DFT results

| Crystal | Symmetry | Case | Functional | Remark | Result | measured |
|---|---|---|---|---|---|---|
| copper cadmium indium selenide (CuCd2InSe4) | I-42m, #121 | - | DFT (r2SCAN) | - | net magnetization 0.00 μB/atom | - |
| uranium cobalt silicide (U3Co2Si7) | Cmmm, #65 | - | r2SCAN, for the best-conducting or the mean polarisation | above a zero of ε1 at 0.34 eV that is too damped to count | lowest plasmon energy ħω_p (highest-conductivity or averaged polarization) 17.70 eV | - |
| PbTi2O6 | Pbcn | - | r2SCANh | - | mean atomic volume 11.1 Å3/atom | - |
| Heusler CeCu2In | - | - | DFT (r2SCAN) | - | compression modulus 79 GPa | bulk modulus = 97 GPa (295 K, powder X-ray diffraction under pressure) |
| lutetium tantalum oxide (Lu3TaO7) | C222_1, #20 | - | DFT (r2SCAN) | - | theoretical energy gap 3.82 eV | - |
| iron boride (Fe5B2) | Cmmm, #65 | - | r2SCAN+rVV10 | - | maximum on-site magnetic moment 2.82 μ_B; magnetization 2.10 T; absolute DOS spin polarization at EF 7 %; energy change from FM to the most stable non-FM ordering 33 meV per magnetic atom | - |
| dysprosium thallium sulfide (Dy3TlS) | Pnma, #62 | (102)-oriented surface | r2SCAN+rVV10 | - | surface energy per unit area 1.32 J/m² | - |
| Fe3Ni12Zn | P4/mmm | - | DFT (r2SCAN) | - | mass density 8.95 g/cm³; decomposition energy (negative if stable) 0 meV/atom; atomization energy per atom 4.59 eV per atom; N(EF) 0.48 per eV per atom | - |
| Sr3Pd3Sn intermetallic | Cmcm, #63 | - | Meep, on r2SCAN+rVV10 | - | wire-grid PER at 365 nm 16.2 dB; transmittance of the wire-grid polariser at a wavelength of 365 nm 61 % | - |
| ThSb2 | P4/nmm | - | DFT (r2SCAN) | - | minimum eigenvalue of the electron-phonon resistivity tensor ρe-ph at 300 K 18.29 μΩ-cm | - |
| Mn3Fe3Ga2 intermetallic | P-4m2, #115 | double counting: fixed, bands: r2scan, kelvin: 600, wavelength: 5000 | r2SCAN+DMFT at 600 K with a fixed double counting, paramagnetic, from the conductivity under 0.5 eV | - | plasma energy ħω_p from σ1(ω) below 0.5 eV in dynamical mean-field theory 4.04 eV | - |
| scandium aluminum oxide (Sc3Al5O12) | Ia-3d, #230 | - | r2SCAN0 | - | heat of formation -3.57 eV per atom | - |